Crystal & Symmetry & Case & Theory & Cell volume per atom [Å^3/atom] & measured \\
\hline
intermetallic Fe9AlZn2 & P-3m1 & - & r2SCAN & 12.1 & - \\
GaO & Imm2 & +0.5% uniaxial strain along [010] & MACE-MPA-0 (machine-learned potential) & 15.9 & - \\
ordered W0.5Mo0.5O3 & R3m & ε_[0001] = +2%, uniaxial & HSE06 & 14.1 & - \\
PdSnS4 (palladium tin sulfide) & C2/m & - & HSE06+D3(BJ) & 19.4 & - \\
Sc2Te3 & R-3 & - & LDA & 28.1 & Sc2Te3 (Fddd): volume 29.41 Å³/atom (298 K, diffraction) \\
intermetallic HfZnIn2 & P4/mmm & - & optB86b-vdW & 19.7 & - \\
AsTaO4 & Cm & - & r2SCAN & 14.1 & - \\
NaLiZrSe3 & C2/m & -0.8% biaxial strain in the (001) plane & HSE06 & 22.2 & - \\